{"formula": "ZrHg2Sb", "sg": "I-4m2", "xc": "DFT (r2SCAN)", "cell length a [angstrom]": 4.307, "unit-cell parameter c [angstrom]": 9.676, "density ρ [g cm⁻³]": 11.36, "mean nearest-neighbour (NN) spacing [angstrom]": 3.046, "minimum first-shell coordination distance d_min of Sb [angstrom]": 3.046, "maximum distance from Sb to its first-shell neighbors [angstrom]": 3.239}
{"formula": "ZnAl2O4 spinel", "case": "+1.2% biaxial strain in the (111) plane", "xc": "hybrid DFT (HSE06)", "cell length a [angstrom]": 8.139, "density ρ [g cm⁻³]": 4.519, "mean nearest-neighbour (NN) spacing [angstrom]": 1.927, "minimum first-shell coordination distance d_min of Al [angstrom]": 1.919, "maximum distance from Al to its first-shell neighbors [angstrom]": 1.930, "(111) out-of-plane strain [%]": -0.662, "observed": "unstrained ZnAl2O4 (Fd-3m): a = 8.082 Å (powder X-ray diffraction); unstrained ZnAl2O4 (gahnite, Fd-3m): density 4.62 g/cm³ (298 K, specific gravity)"}
{"formula": "MoP2", "sg": "C2/m", "case": "+1.2% uniaxial strain along [001]", "xc": "DFT (r2SCAN)", "cell length a [angstrom]": 8.477, "length of lattice vector b [angstrom]": 3.161, "unit-cell parameter c [angstrom]": 7.581, "density ρ [g cm⁻³]": 5.936, "mean nearest-neighbour (NN) spacing [angstrom]": 2.392, "minimum first-shell coordination distance d_min of Mo [angstrom]": 2.478, "observed": "MoP2 (C2/m): c = 7.472 Å (X-ray diffraction, on the paper's own axes)"}
{"formula": "U4ReOsAl6", "sg": "P-3m1", "case": "+4.5% uniaxial strain along [0001]", "xc": "DFT (PBEsol)", "cell length a [angstrom]": 5.152, "unit-cell parameter c [angstrom]": 9.386, "density ρ [g cm⁻³]": 11.47, "mean nearest-neighbour (NN) spacing [angstrom]": 2.749, "minimum first-shell coordination distance d_min of Os [angstrom]": 2.769, "maximum distance from Os to its first-shell neighbors [angstrom]": 2.999}
{"formula": "C8H8N18O8", "sg": "P-1", "case": "+1% biaxial strain in the (001) plane", "xc": "HSE06+D3", "cell length a [angstrom]": 7.680, "length of lattice vector b [angstrom]": 8.044, "unit-cell parameter c [angstrom]": 7.837, "density ρ [g cm⁻³]": 1.827, "mean nearest-neighbour (NN) spacing [angstrom]": 1.191, "minimum first-shell coordination distance d_min of O [angstrom]": 1.217, "observed": "C8H8N18O8 (P-1): a = 7.539, b = 7.872, c = 7.974 Å (single crystal, 85 K, single-crystal X-ray diffraction, on the paper's own axes)"}
{"formula": "AsPO4", "sg": "I41/a", "case": "at 6 GPa", "xc": "DFT (r2SCAN)", "cell length a [angstrom]": 4.624, "density ρ [g cm⁻³]": 4.855, "mean nearest-neighbour (NN) spacing [angstrom]": 1.653, "As-site bond length averaged over the 4 nearest neighbours [angstrom]": 2.185}
{"formula": "CIN", "sg": "Pmmn", "xc": "HSE06+D3", "cell length a [angstrom]": 4.516, "length of lattice vector b [angstrom]": 6.548, "unit-cell parameter c [angstrom]": 5.876, "density ρ [g cm⁻³]": 2.922, "mean nearest-neighbour (NN) spacing [angstrom]": 1.438}
{"formula": "Si3GeC2", "sg": "Cmc21", "case": "-0.5% uniaxial strain along [100]", "xc": "hybrid DFT (HSE06)", "cell length a [angstrom]": 9.965, "length of lattice vector b [angstrom]": 5.769, "unit-cell parameter c [angstrom]": 5.451, "density ρ [g cm⁻³]": 3.834, "mean nearest-neighbour (NN) spacing [angstrom]": 1.984, "minimum first-shell coordination distance d_min of C [angstrom]": 1.914}
{"formula": "LaBi2O4Cl", "sg": "P4/mmm", "xc": "DFT (r2SCAN)", "cell length a [angstrom]": 3.956, "unit-cell parameter c [angstrom]": 9.140, "density ρ [g cm⁻³]": 7.620, "mean nearest-neighbour (NN) spacing [angstrom]": 2.428, "minimum first-shell coordination distance d_min of Cl [angstrom]": 3.427, "maximum distance from Cl to its first-shell neighbors [angstrom]": 3.956, "observed": "a = 3.955, c = 9.127 Å (X-ray and neutron powder diffraction)"}
{"formula": "CoNi4Cu2", "sg": "C2/m", "xc": "DFT (r2SCAN)", "cell length a [angstrom]": 10.70, "length of lattice vector b [angstrom]": 2.483, "unit-cell parameter c [angstrom]": 6.104, "density ρ [g cm⁻³]": 9.246, "mean nearest-neighbour (NN) spacing [angstrom]": 2.457, "β (conventional cell) [°]": 111.3}
{"formula": "Mn2Al3Ga3", "sg": "C222", "xc": "DFT (PBEsol)", "cell length a [angstrom]": 5.273, "length of lattice vector b [angstrom]": 7.912, "unit-cell parameter c [angstrom]": 5.269, "density ρ [g cm⁻³]": 6.043, "mean nearest-neighbour (NN) spacing [angstrom]": 2.626}
{"formula": "Cu2Al9", "sg": "P2_1/c", "xc": "DFT (r2SCAN)", "cell length a [angstrom]": 6.160, "length of lattice vector b [angstrom]": 6.268, "unit-cell parameter c [angstrom]": 8.889, "density ρ [g cm⁻³]": 3.614, "mean nearest-neighbour (NN) spacing [angstrom]": 2.489, "β (conventional cell) [°]": 97.89}
{"formula": "BaTiS4", "sg": "C2/c", "case": "+1% biaxial strain in the (100) plane", "xc": "DFT (r2SCAN)", "cell length a [angstrom]": 6.985, "length of lattice vector b [angstrom]": 16.98, "unit-cell parameter c [angstrom]": 5.756, "density ρ [g cm⁻³]": 3.065, "mean nearest-neighbour (NN) spacing [angstrom]": 2.330, "minimum first-shell coordination distance d_min of S [angstrom]": 2.068}
{"formula": "V2CAs2", "sg": "R-3m", "case": "-0.75% biaxial strain in the (0001) plane", "xc": "r2SCAN+D3(BJ)", "cell length a [angstrom]": 2.947, "unit-cell parameter c [angstrom]": 28.79, "density ρ [g cm⁻³]": 6.070, "mean nearest-neighbour (NN) spacing [angstrom]": 2.248, "minimum first-shell coordination distance d_min of As [angstrom]": 2.580, "maximum distance from As to its first-shell neighbors [angstrom]": 2.580}
{"formula": "Ru3CuGa4", "sg": "R-3m", "case": "at 12 GPa", "xc": "DFT (r2SCAN)", "cell length a [angstrom]": 4.165, "unit-cell parameter c [angstrom]": 20.32, "density ρ [g cm⁻³]": 10.54, "mean nearest-neighbour (NN) spacing [angstrom]": 2.508, "minimum first-shell coordination distance d_min of Ga [angstrom]": 2.481, "maximum distance from Ga to its first-shell neighbors [angstrom]": 2.932}
{"formula": "Mg2Pb3S3Se2", "sg": "Imm2", "case": "+1% biaxial strain in the (001) plane", "xc": "hybrid DFT (HSE06)", "cell length a [angstrom]": 4.059, "length of lattice vector b [angstrom]": 5.914, "unit-cell parameter c [angstrom]": 20.51, "density ρ [g cm⁻³]": 6.236, "mean nearest-neighbour (NN) spacing [angstrom]": 2.758, "minimum first-shell coordination distance d_min of Pb [angstrom]": 2.817}